Calculated properties

WGeSi [I4mm], (110) surface, 9.2 Å film; r²SCAN; electron work function: 4.35 eV
iridium nickel silicide IrNiSi₂ [Pmn2₁, No. 31], (100) surface, film 5.2 angstroms in thickness; PBE; electron work function: 4.80 eV
novgorodovaite (CaCH₂O₃Cl); r²SCAN; a-axis length: 9.806 Å; length of lattice vector b: 7.328 Å; c lattice constant: 6.934 Å [lab value: b = 7.38 Å (single crystal, 297 K, single-crystal X-ray diffraction, on the paper's own axes)]
ordered Ge₁.₅Si₁.₅N₄ [R3, No. 146], neutral missing N atom (v_N) (next to 3 Si), 28-atom supercell; PBEsol; average displacement of first-nearest-neighbor atoms away from the defect site: -0.007 Å; maximum atomic displacement in the host lattice: 0.127 Å
nickel cobalt silicide NiCo₂Si₆ [P-3m1, No. 164]; r²SCAN; a-axis length: 3.759 Å; c lattice constant: 9.260 Å; density: 5.057 g/cc; average distance from each atom to its closest neighbor: 2.284 Å; separation of the closest pair of atoms: 2.264 Å
tetragonal silicon disulfide [I-42d, No. 122], neutral Si on the S site (Si_S), Si-rich limit, 24-atom supercell; PBEsol; E_f: 2.47 eV
Ta3CN2 [Cm]; LDA; DOS within ~0.4 eV of E_F: 0.402 states/eV per atom
TiRu₂Cu intermetallic [P4/mmm, No. 123], (110) surface, film 6.5 angstroms in thickness; PW91; electron work function: 4.77 eV
InI (indium(I) iodide) [Cmcm, No. 63], (001) surface, film 4.7 angstroms in thickness; r²SCAN; computed direct band gap: 2.290 eV
Ti₂CGe MAX phase [P6₃/mmc, No. 194], vanadium-for-Ti substitution, 1 in every 16 substituted; r²SCAN; DOS within ~0.4 eV of E_F: 0.430 states/eV per atom
ordered GaAs₀.₂Sb₀.₈ [Cm, No. 8]; r²SCAN (remark: doubtful); computed energy band gap: 0.33 eV [lab value: GaAs0.2Sb0.8 (alloy, F-43m): band gap 0.68 eV (polycrystal, 300 K, optical)]
YNbO4 [P2/c]; SevenNet-l3i5 (machine-learned potential); G_Hill: 59.10 GPa; Young's modulus E in the Hill approximation: 155.4 GPa; Hill-averaged Poisson ratio: 0.315; polycrystalline longitudinal sound velocity: 6.381 km/s; v_t (polycrystal): 3.318 km/s; Debye temperature derived from elastic moduli: 474.2 K